DFT results

[HSE06@PBE] cubic potassium hexafluoroantimonate(V) (No. 225), +1.5% [001] uniaxial strain, lateral dimensions fixed: computed band gap = 7.81 eV
[MACE-MPA-0 (machine-learned potential)] tetragonal CeCu₂Si₂ (No. 139), at 4 GPa: average volume per atom = 15.9 Å³ per atom [experimental value: CeCu2Si2 (I4/mmm) at ambient pressure: volume = 16.59 Å³/atom (198 K, diffraction)]